Calculated properties

K2GaBO4 (F-43m), at 7.5 GPa by LDA -> volume 13 Å³ per atom
ordered Sn0.25Si0.75C (Amm2), uniaxial strain ∥ [100]: +1.6%, transverse dimensions constant by GFN1-xTB (tight binding) -> electron effective mass 0.42 electron masses
Mg3SiGe2N6 (P31m), ordered P31m structure with 33% unlike-atom pairs by PBEsol -> volume 12 Å³ per atom
PtAg3 (Pm-3m), ε_biax = +1.5% in the (001) plane by PBEsol -> density 13.29 g/cm³, mean distance to the nearest neighbour 2.824 Å, shortest distance from Ag to its first shell of neighbours 2.824 Å, longest distance from Ag to its first shell of neighbours 2.876 Å, strain normal to the (001) plane -2.232 %
TaNbAsSb (Pc) by PET-OMat-S (machine-learned potential) -> shear modulus (Hill average) 71.06 GPa, Young's modulus (Hill average) 183.4 GPa
Li3P (Fm-3m) by SevenNet-0 (machine-learned potential) -> bulk modulus 36 GPa; vs lab value: Li3P (hexagonal Na3As-type, P63/mmc): bulk modulus = 30 GPa (powder, 300 K, XRD pressure-volume data)
Ga2AlNSb2 (I-4m2), using the Ga2AlNAs2 cell parameters by r2SCAN -> density of states within about 0.2 eV of the Fermi level 0.222 states/eV per atom
Ru2FeSn (Fm-3m), +1.2% biaxial strain in the (001) plane by LDA -> density of states within about 0.2 eV of the Fermi level 0.843 states/eV per atom, mean Fermi velocity 2.958 10⁵ m/s, spin polarisation near the Fermi level 39.12 %, largest spin moment on one atom 2.963 μB; vs lab value: Ru2FeSn (Fm-3m): ordered moment = 3.16 μB (for Fe, at 15 K, by neutron diffraction, on a powder)
Co2Pt2SiGe (P3m1) by SCAN -> density of states within about 0.2 eV of the Fermi level 0.425 states/eV per atom, spin polarisation near the Fermi level -23.39 %, largest spin moment on one atom 1.576 μB
HfTi2V3N6 (C2/m), uniaxial strain ∥ [001]: -1% by PET-OMAD-S (machine-learned potential) -> volume 9 Å³ per atom
Rb2Ge2Cl3I3 (Pmmm) by rev-vdW-DF2 -> lowest optical phonon at the zone centre (negative if imaginary) -147.8 cm⁻¹
BiGe2SbTe5 (P3m1) by rev-vdW-DF2 -> hole mass (harmonic mean over directions) 0.061 m_e